Calculated properties

| compound | symmetry | experiment | method | result |
|---|---|---|---|---|
| cubic MnSe (manganese selenide) | P-43m | MnSe (F-43m): band gap = 3.4 eV (film) | hybrid DFT (HSE06) | computed smallest direct gap 2.73 eV |
| TlCu4Br5 | P3m1 | - | r2SCAN+rVV10 | formation energy from the elements -0.41 eV per atom |
| tetragonal Mn2 Ni2 Zn1 | I4mm | - | DFT (r2SCAN) | formation energy from the elements -0.23 eV per atom |
| trigonal Ir1 La1 Lu1 O6 | P312 | - | DFT (r2SCAN) | volume per atom 14.5 Å^3/atom |